zinc-blende beryllium telluride, -0.75% axial strain in the [110] direction by DFT (PBEsol) => volume 22.0 Å³ per atom
trigonal HfAs2O6F2 in P-3m1, no. 164 by HSE06+BSE => binding energy of the lowest direct exciton 1.500 eV, energy of the lowest bright exciton 4.888 eV, refractive index at 589 nm with excitons 1.732
trigonal CaMgVI6 in P312, no. 149, biaxial ε∥ = -1%, (0001) plane by MACE-MPA-0+D3(BJ) (machine-learned potential) => volume 35.4 Å³ per atom
tetragonal In2Au4PBi in I4/mmm, no. 139 by HISS (remark: doubtful: it relaxed to a cell whose proportions differ from the given one's by over 8%) => volume 22.0 Å³ per atom
monoclinic YInGe2O7 in C2, no. 5, biaxial ε∥ = -1%, (001) plane by DFT (PBEsol) => volume 13.3 Å³ per atom
rhombohedral KNaPb2Br6 in R3, no. 146 by PET-OMat-S+D3(BJ) (machine-learned potential) => bulk modulus 20 GPa
orthorhombic GaAl2Sb3 in C222_1, no. 20 by r2SCAN meta-GGA => lowest optical phonon at the zone centre (negative if imaginary) 59.55 cm⁻¹, mean lattice thermal conductivity at 300 K 39.02 W/(m K), mean lattice thermal conductivity at 300 K with a single isotope of each element 39.80 W/(m K)
rock-salt BaO in Fm-3m, +1% biaxial strain in the (001) plane by rigid-ion Morse (force field) (remark: without LO-TO splitting) => top optical phonon 280 cm⁻¹ [experiment: unstrained BaO (Fm-3m): highest zone-centre phonon 146 cm⁻¹ (infrared TO mode)]
triclinic WMo2 in P-1, no. 2, biaxial ε∥ = -1.5%, (010) plane by HISS => volume 15.2 Å³ per atom
Ag3Si in Cmmm by r2SCAN meta-GGA => density 8.717 g/cm³, mean distance to the nearest neighbour 2.812 Å, lattice constant a 5.623 Å, lattice constant b 8.333 Å, mean distance from the Ag site to its 12 nearest neighbours 2.873 Å
rhombohedral KNaCa2Br6 in R3, no. 146 by HSE06 hybrid DFT => lowest optical phonon at the zone centre (negative if imaginary) 43.73 cm⁻¹
1T-TiTe2 in P-3m1, +4.5% shear strain between [1-100] and [0001] by DFT-LDA => theoretical band gap 0.00 eV [experiment: unstrained TiTe2 (P-3m1): band gap 0 eV (metallic, no gap)]
trigonal BaLuPd2P2 in P-3m1, no. 164 by PET-OMat-S (machine-learned potential) => volume 21.3 Å³ per atom
monoclinic Ca2CoPt3 in C2/m, no. 12 by DFT-LDA => net moment 0.00 μB per atom
Al4GeHfO10 in Amm2 by DFT (PBEsol) => energy of formation -2.86 eV per atom
monoclinic Ga2Al3O8 in C2/m, no. 12 by optPBE-vdW => energy of formation -2.61 eV per atom